First-principles data

RbZn4P3 (R-3m) by MACE-MPA-0 (machine-learned potential) → elastic constant C44 18.27 GPa, Poisson's ratio (Hill average) 0.289, longitudinal speed of sound in a polycrystal 4.196 km/s, transverse speed of sound in a polycrystal 2.287 km/s, elastic Debye temperature 273.8 K
spinel MgV2O4 (Fd-3m) by DFT (PBEsol) (remark: not the ground state) → elastic constant C44 70.84 GPa, largest spin moment on one atom 1.699 μB, Poisson's ratio (Hill average) 0.372, longitudinal speed of sound in a polycrystal 7.441 km/s, transverse speed of sound in a polycrystal 3.362 km/s, elastic Debye temperature 517.2 K; vs experiment: ordered moment 0.47 μB (for V, the component along c, at a low temperature, by neutron diffraction, on a single crystal)
ScMn2P2 (I4/mmm) by SevenNet-l3i5 (machine-learned potential) (remark: doubtful: it relaxed to a cell whose proportions differ from the given one's by over 8%) → elastic constant C44 50.86 GPa, Poisson's ratio (Hill average) 0.339, longitudinal speed of sound in a polycrystal 6.537 km/s, transverse speed of sound in a polycrystal 3.230 km/s, elastic Debye temperature 451.4 K
Cd4S2SeTe (R3m) by PET-OMat-S (machine-learned potential) → elastic constant C44 28.82 GPa, Poisson's ratio (Hill average) 0.312, longitudinal speed of sound in a polycrystal 3.846 km/s, transverse speed of sound in a polycrystal 2.009 km/s, elastic Debye temperature 233.8 K
tetragonal Sr2Au3AlSi4 (P-4m2) by SevenNet-l3i5 (machine-learned potential) → elastic constant C44 24.50 GPa, Poisson's ratio (Hill average) 0.383, longitudinal speed of sound in a polycrystal 3.947 km/s, transverse speed of sound in a polycrystal 1.717 km/s, elastic Debye temperature 211.6 K
cubic VRuFeIn (F-43m) by DFT (PBEsol) → elastic constant C44 76.87 GPa, Poisson's ratio (Hill average) 0.340, longitudinal speed of sound in a polycrystal 5.821 km/s, transverse speed of sound in a polycrystal 2.864 km/s, elastic Debye temperature 399.6 K
tetragonal LaScO (P4/nmm), using the LaAlO cell parameters by MACE-MPA-0 (machine-learned potential) → elastic constant C44 6.99 GPa, Poisson's ratio (Hill average) 0.347, longitudinal speed of sound in a polycrystal 3.537 km/s, transverse speed of sound in a polycrystal 1.714 km/s, elastic Debye temperature 204.1 K
Pt2RuAl4 (R3m) by MACE-MPA-0 (machine-learned potential) → elastic constant C44 50.05 GPa, Poisson's ratio (Hill average) 0.341, longitudinal speed of sound in a polycrystal 4.815 km/s, transverse speed of sound in a polycrystal 2.368 km/s, elastic Debye temperature 318.8 K
hexagonal Hf3Pd2Pb3 (P-62m) by PET-MAD-S 1.6 (machine-learned potential) → elastic constant C44 26.69 GPa, Poisson's ratio (Hill average) 0.355, longitudinal speed of sound in a polycrystal 3.339 km/s, transverse speed of sound in a polycrystal 1.583 km/s, elastic Debye temperature 191.3 K
rhombohedral AlB4NP4 (R3m) by MACE-MPA-0 (machine-learned potential) → elastic constant C44 41.02 GPa, Poisson's ratio (Hill average) 0.361, Vickers hardness (empirical estimate) 6.881 GPa, longitudinal speed of sound in a polycrystal 8.394 km/s, transverse speed of sound in a polycrystal 3.914 km/s, elastic Debye temperature 579.3 K
tetragonal La5As4Bi (I4/mmm) by SevenNet-0 (machine-learned potential) → elastic constant C44 16.63 GPa, Poisson's ratio (Hill average) 0.313, longitudinal speed of sound in a polycrystal 3.805 km/s, transverse speed of sound in a polycrystal 1.987 km/s, elastic Debye temperature 210.4 K
AuCu2Al (P4/mmm) by MACE-MPA-0 (machine-learned potential) → elastic constant C44 64.84 GPa, Poisson's ratio (Hill average) 0.351, longitudinal speed of sound in a polycrystal 4.415 km/s, transverse speed of sound in a polycrystal 2.116 km/s, elastic Debye temperature 293.9 K
trigonal Hf3ZrO2Te2 (P3m1) by MACE-MPA-0 (machine-learned potential) → elastic constant C44 64.28 GPa, Poisson's ratio (Hill average) 0.333, longitudinal speed of sound in a polycrystal 4.324 km/s, transverse speed of sound in a polycrystal 2.164 km/s, elastic Debye temperature 276.4 K
tetragonal Ta4GaB (P4/mcc) by PET-OMAD-S (machine-learned potential) → elastic constant C44 128.6 GPa, Poisson's ratio (Hill average) 0.259, longitudinal speed of sound in a polycrystal 4.827 km/s, transverse speed of sound in a polycrystal 2.755 km/s, elastic Debye temperature 370.0 K
BaMg2Ag4 (I4/mmm) by SevenNet-0 (machine-learned potential) → elastic constant C44 13.37 GPa, Poisson's ratio (Hill average) 0.361, longitudinal speed of sound in a polycrystal 3.224 km/s, transverse speed of sound in a polycrystal 1.504 km/s, elastic Debye temperature 176.7 K
trigonal CdCo7O8 (P3m1) by MACE-MPA-0 (machine-learned potential) (remark: not the ground state) → elastic constant C44 33.17 GPa, Poisson's ratio (Hill average) 0.377, longitudinal speed of sound in a polycrystal 6.178 km/s, transverse speed of sound in a polycrystal 2.747 km/s, elastic Debye temperature 393.7 K
La3RhCd3Sn2 (P-62m) by PET-MAD-S 1.6 (machine-learned potential) → elastic constant C44 35.87 GPa, Poisson's ratio (Hill average) 0.292, longitudinal speed of sound in a polycrystal 3.491 km/s, transverse speed of sound in a polycrystal 1.893 km/s, elastic Debye temperature 211.2 K
tetragonal GaPdMn2N (P4/mmm) by PET-OMat-S (machine-learned potential) (remark: not the ground state) → elastic constant C44 30.64 GPa, Poisson's ratio (Hill average) 0.317, longitudinal speed of sound in a polycrystal 4.181 km/s, transverse speed of sound in a polycrystal 2.165 km/s, elastic Debye temperature 308.3 K
tetragonal Sr2Ag2PtO2Se2 (I4/mmm) by MACE-MPA-0 (machine-learned potential) (remark: doubtful: it relaxed to a cell whose proportions differ from the given one's by over 8%) → elastic constant C44 20.32 GPa, Poisson's ratio (Hill average) 0.371, longitudinal speed of sound in a polycrystal 3.481 km/s, transverse speed of sound in a polycrystal 1.577 km/s, elastic Debye temperature 198.2 K
tetragonal Sr4Sn3O10 (I4/mmm) by rigid-ion Morse (force field) → elastic constant C44 60.50 GPa, Poisson's ratio (Hill average) 0.267, longitudinal speed of sound in a polycrystal 6.197 km/s, transverse speed of sound in a polycrystal 3.496 km/s, elastic Debye temperature 479.1 K
rhombohedral Ga7P6Sb (R3m) by PET-OMat-S (machine-learned potential) → elastic constant C44 35.08 GPa, Poisson's ratio (Hill average) 0.252, Vickers hardness (empirical estimate) 6.082 GPa, longitudinal speed of sound in a polycrystal 5.325 km/s, transverse speed of sound in a polycrystal 3.066 km/s, elastic Debye temperature 361.6 K
trigonal Cd3Hg3S4Te2 (P3m1) by Stillinger-Weber (force field) → elastic constant C44 22.87 GPa, Poisson's ratio (Hill average) 0.307, longitudinal speed of sound in a polycrystal 3.587 km/s, transverse speed of sound in a polycrystal 1.891 km/s, elastic Debye temperature 208.5 K
cubic Rb3PoF (Pm-3m) by DFT-LDA → elastic constant C44 13.07 GPa, Poisson's ratio (Hill average) 0.255, longitudinal speed of sound in a polycrystal 2.958 km/s, transverse speed of sound in a polycrystal 1.696 km/s, elastic Debye temperature 178.6 K
trigonal RbCrS2O8 (P-3) by DFT (PBEsol) → elastic constant C44 22.65 GPa, largest spin moment on one atom 2.766 μB, magnetocrystalline anisotropy (positive for an easy axis) 0.002 meV/atom, magnetocrystalline anisotropy per volume (positive for an easy axis) 0.022 MJ/m³, orbital moment of the most magnetic element -0.039 μB, Poisson's ratio (Hill average) 0.165
tetragonal Fe6ZnGe (P4/mmm) by MACE-MPA-0 (machine-learned potential) → elastic constant C44 107.2 GPa, Poisson's ratio (Hill average) 0.347, longitudinal speed of sound in a polycrystal 5.429 km/s, transverse speed of sound in a polycrystal 2.628 km/s, elastic Debye temperature 382.4 K
tetragonal ScNiC2 (P4/nmm) by PET-OMat-S (machine-learned potential) → elastic constant C44 57.24 GPa, Poisson's ratio (Hill average) 0.293, longitudinal speed of sound in a polycrystal 7.591 km/s, transverse speed of sound in a polycrystal 4.110 km/s, elastic Debye temperature 628.3 K
trigonal Cd6S5Se (P31m) by Stillinger-Weber (force field) → elastic constant C44 37.09 GPa, Poisson's ratio (Hill average) 0.228, longitudinal speed of sound in a polycrystal 4.748 km/s, transverse speed of sound in a polycrystal 2.819 km/s, elastic Debye temperature 316.6 K
rutile HfO2 by MACE-MPA-0 (machine-learned potential) → elastic constant C44 108.3 GPa, Poisson's ratio (Hill average) 0.289; vs experiment: HfO2 (phase not stated): Poisson's ratio 0.2
KTlHg2Sb2 (P-3m1) by vdW-DF2 → elastic constant C44 8.05 GPa, Poisson's ratio (Hill average) 0.286, longitudinal speed of sound in a polycrystal 2.152 km/s, transverse speed of sound in a polycrystal 1.179 km/s, elastic Debye temperature 116.5 K
rhombohedral Mn2FeMoO6 (R3) by MACE-MPA-0 (machine-learned potential) → elastic constant C44 29.31 GPa, Poisson's ratio (Hill average) 0.364, longitudinal speed of sound in a polycrystal 5.538 km/s, transverse speed of sound in a polycrystal 2.563 km/s, elastic Debye temperature 374.8 K
Lu5Se4S (I4/mmm) by PET-OMAD-S (machine-learned potential) → elastic constant C44 13.02 GPa, Poisson's ratio (Hill average) 0.340, longitudinal speed of sound in a polycrystal 3.311 km/s, transverse speed of sound in a polycrystal 1.629 km/s, elastic Debye temperature 196.5 K
tetragonal Mg5CoNi2O8 (P4/mmm) by MACE-MPA-0 (machine-learned potential) (remark: not the ground state) → elastic constant C44 99.92 GPa, Poisson's ratio (Hill average) 0.242, longitudinal speed of sound in a polycrystal 7.588 km/s, transverse speed of sound in a polycrystal 4.429 km/s, elastic Debye temperature 684.6 K